Simulation summary

When Ga2ScInO6 in R3 (-2% biaxial strain in the (0001) plane) is calculated with DFT-PBEsol, the theoretical band gap is 3.01 eV.
We ran RPBE on ordered Sc<sub>0.5</sub>Al<sub>0.5</sub>N in R3m and found that its theoretical band gap is 3.04 eV.
When LiICl<sub>2</sub> in R-3m is calculated with HSE06@PBE, the theoretical band gap is 2.63 eV.
When LiScN2Br2 in P21/c is calculated with DFT-PBEsol, the theoretical band gap is 0.00 eV.
When beta-NaFeO2-type LiInS<sub>2</sub> (shear strain of +1.5% between the [100] and [010] directions) is calculated with PBE+D3(BJ), the theoretical band gap is 2.21 eV. Measurements on unstrained LiInS2 (Pna21) find a band gap of 3.56 eV (295 K, optical transmittance).
We ran DFT-PBE on A-type Lu<sub>2</sub>O<sub>3</sub> in P-3m1 (lattice parameters set to Y<sub>2</sub>O<sub>3</sub> values) and found that its theoretical band gap is 3.65 eV. Experimentally, unstrained Lu2O3 (cubic, Ia-3) has a band gap of 5.8 eV.
When ferroelectric LiNbO<sub>3</sub> ((11-20)-plane biaxial strain: -3%) is calculated with GLLB-SC, the theoretical band gap is 6.04 eV. In experiments on unstrained LiNbO3 (R3c), the band gap is 4.0 eV (approximate value).
We ran HSE06@PBE on Li2HgGeO4 in C2221 (+3% uniaxial strain along [010], other dimensions held) and found that its theoretical band gap is 2.95 eV.